Simulation summary

Formula, Symmetry, Case, Theory, Remark, Result, experimental value
GeF4, "I-43m, No. 217", -, HSE06 with spin-orbit coupling, -, difference between the direct and fundamental band gaps (HSE06+SOC) 0.30 eV; Eg(HSE06) − Eg(HSE06+SOC) 0.01 eV, -
ZnSnAsP, I212121, (121) surface, r2SCAN+rVV10, -, surface energy per unit area 0.9 J/m2, -
Zn2SiS4, I-4, "temperature: 600, bands: hse06, carriers: holes, doping: 19", "strained cells' levels (r2SCAN, without spin-orbit coupling)", -, hole deformation potential 1.6 eV, -
ScIn2Te4, "R-3m, No. 166", -, "the Boltzmann equation for a metal (r2SCAN, scaled by Ziman's formula, with PBEsol's spin-orbit correction)", -, "resistivity due to phonon scattering at 77 K, calculated with Ziman's formula 43.17 μΩ-cm", -
ZnBeTe2, I-42d, (102) surface, DFT (r2SCAN), -, surface energy per unit area 0.4 J/m2, -
Hf3Tc2Tl, P4/mmm, -, "the Boltzmann equation for a metal (r2SCAN, scaled by Ziman's formula, with PBEsol's spin-orbit correction)", -, "Ziman resistivity ρe-ph at T = 77 K (r²SCAN plus SOC correction, if any) 4.54 μΩ-cm", -
PrMo2Si2C, "P4/mmm, No. 123", -, r2SCAN+rVV10, 4f moments left out, magnetic moment 0.0 μB per atom, -
rock-salt VC, -, -, DFT (r2SCAN), -, volume per atom 9 Å^3/atom, volume = 9.14 Å³/atom (diffraction)
InSiSb, "Imm2, No. 44", -, r2SCAN+rVV10, -, B0 56 GPa, -
Hg3BeTe4, P-43m, -, r2SCAN+rVV10, -, B0 47 GPa, -
Cs5Bi2Sb2, C2/m, -, r2SCAN+rVV10, -, "transport spin polarization (negative if minority spins dominate) 0.00 %; rms Fermi velocity 1.99 10⁵ m/s; min. plasma freq. over all directions 1.01 eV; resistivity × mean free path (ρλ) 82.7 10⁻¹⁶ Ω m²; ρλ figure of merit along the optimum axis 70.8 10⁻¹⁶ Ω m²; resistivity × electron MFP, worst axis 94.8 10⁻¹⁶ Ω m²", -
Tm2SnTe, "R-3m, No. 166", temperature: 300, r2SCAN+rVV10, "without scattering by electrons; metallic, and in good metals electrons carry most of the heat; the lattice part leaves out scattering by electrons, so may be too high", "largest eigenvalue of κ_lat (r2SCAN, phonon BTE, T = 300 K) 9.67 W/mK; average lattice thermal conductivity κL at 300 K without isotope scattering (Boltzmann transport equation, r2SCAN) 9.73 W/mK; phononic thermal conductivity κph parallel to the crystallographic a axis at 300 K from the BTE at the r2SCAN level 9.67 W/mK; lattice thermal conductivity along the b axis at 300 K (BTE, r2SCAN) 9.67 W/mK; lattice thermal conductivity along the c axis at 300 K (BTE, r2SCAN) 9.45 W/mK", -
chalcopyrite BeSiAs2, I-42d, temperature: 300, Boltzmann equation in the hybrid HSE06, -, "average κL at 300 K (HSE06, BTE) 138.60 W/mK; κL along the lowest-κ direction at 300 K (HSE06, BTE) 137.73 W/mK; max-to-min anisotropy ratio of the phonon thermal conductivity at 300 K from HSE06 BTE calculations 1.02; average phonon linewidth as a percentage of frequency at 300 K from a BTE calculation at the HSE06 level 0.19 %; proportion of lattice thermal conductivity due to interband phonon tunnelling at 300 K (Boltzmann transport, HSE06) 0.34 %", -
C40 NbSi2, P6222, -, DFT (r2SCAN), -, ΔEf -0.5 eV/atom, formation enthalpy = -138 kJ/mol (298 K)
C49-TiSi2, -, -, DFT (r2SCAN), -, magnetic moment 0.0 μB per atom, -
Na2Ni3O6, "C2/m, No. 12", "temperature: 300, mass of: Na, mass: 7.0", "Boltzmann equation in r2SCAN+U, with Na's mass set to 7", without scattering by spins, "b-axis κL at 300 K (r2SCAN+U, phonon BTE, one element's mass altered) 24.76 W/mK; κL along c at 300 K (r2SCAN+U BTE, modified mass for one element) 6.53 W/mK", -
BaMn2P2, "I4/mmm, No. 139", -, "r2SCAN, at 300 K with vibrations", -, r2SCAN volume at 300 K including vibrational effects 21.64 Å^3/atom, volume = 21.29 Å³/atom (diffraction)
CuBe2GaTe4, "I-42m, No. 121", -, "AMSET without the carriers' screening of phonons (r2SCAN's bands fitted to HSE06's, with spin-orbit coupling)", -, "p-type carrier mobility at 300 K computed with AMSET 328 cm2/V·s; AMSET-calculated p-type power factor maximized over carrier concentration at 300 K 12.0 μW/(cm K²); S (AMSET, p = 10¹⁹ cm⁻³, T = 300 K) 203 uV/K; peak p-type ZT at 300 K with an assumed lattice thermal conductivity 0.23; μh (AMSET, 300 K, second-best axis) 364 cm2/V·s; Fröhlich scattering rate for holes in the pristine material at 300 K 13.0 per ps", -
Zn2SnGeN4, Pmn21, -, Boltzmann equation in the hybrid HSE06, -, "proportion of lattice thermal conductivity due to interband phonon tunnelling at 300 K (Boltzmann transport, HSE06) 0.41 %; max-to-min anisotropy ratio of the phonon thermal conductivity at 300 K from HSE06 BTE calculations 1.18; smallest principal value of the lattice thermal conductivity tensor at 300 K (HSE06) 42.3 W/mK; average phonon linewidth as a percentage of frequency at 300 K from a BTE calculation at the HSE06 level 0.58 %; average κL at 300 K (HSE06, BTE) 47.15 W/mK", -
alpha-LaB3O6, -, -, r2SCANh, -, computed E_gap 6.9 eV, -
B11 TiAu, "P4/nmm, No. 129", -, DFT-PBEsol, -, volume per atom 16 Å^3/atom, TiAu (Pm-3m): volume = 17.23 Å³/atom (diffraction)
MgHg12, Im-3, -, DFT (r2SCAN), -, density ρ 12.45 g/cm3; crystal binding energy relative to isolated atoms 0.58 eV/atom; DOS at the Fermi level 0.35 per eV per atom, -
SrAu4Zn6, P-6m2, (30-31) surface, DFT (r2SCAN), -, surface energy per unit area 0.9 J/m2, -
Zr2Se3, "C2/m, No. 12", -, DFT (r2SCAN), -, magnetic moment 0.0 μB per atom, -
Cu2ZnSiSe2S2, "C2, No. 5", -, hybrid DFT (HSE06), with a line 90% as strong at 454 cm⁻¹, wavenumber of the most intense infrared band calculated with HSE06 497 1/cm, -
chalcopyrite LiInSe2, -, -, "derived from AMSET without the carriers' screening of phonons (r2SCAN's bands fitted to HSE06's, with spin-orbit coupling), and from the phonons' Boltzmann equation (r2SCAN)", -, "ZT_max (p-type, T = 600 K, κph scaled from 300 K) 0.133", -
SrCo2As2, "I4/mmm, No. 139", -, DFT (r2SCAN), -, G-modulus 42 GPa; Young's modulus E 105 GPa, -
Li3Sr3Cd, "Imm2, No. 44", -, DFT (r2SCAN), -, ΔEf -0.1 eV/atom, -
KZnAs, "P-6m2, No. 187", -, "HSE06 with spin-orbit coupling where it matters, at 300 K", -, n-type DOS effective mass md* at the HSE06 level 0.13 m0, -
LaCdAsO, "P4/nmm, No. 129", -, "AMSET without the carriers' screening of phonons (r2SCAN's bands fitted to HSE06's, with spin-orbit coupling)", -, "p-type carrier mobility at 900 K computed with AMSET 7 cm2/V·s; AMSET-calculated p-type power factor maximized over carrier concentration at 900 K 14.5 μW/(cm K²); S (AMSET, p = 10¹⁹ cm⁻³, T = 900 K) 454 uV/K; peak p-type ZT at 900 K with an assumed lattice thermal conductivity 0.66; μh (AMSET, 900 K, second-best axis) 10 cm2/V·s; Fröhlich scattering rate for holes in the pristine material at 900 K 349.4 per ps", -
DyCo4B, "P6/mmm, No. 191", -, DFT (r2SCAN), 4f moments left out; the magnetic order is undecided, magnetic moment 0.7 μB per atom, "saturation moment per atom = 1.03 μB (CeCo4B type, 4.2 K)"
CsCl-type ScIr, -, -, DFT (r2SCAN), -, min. plasma freq. over all directions 3.57 eV; ωp (maximum over directions) 3.57 eV; unscreened plasma frequency along a 3.57 eV; plasma frequency for light polarized along b 3.57 eV; plasma energy along the c direction 3.57 eV; rms Fermi velocity 6.76 10⁵ m/s, -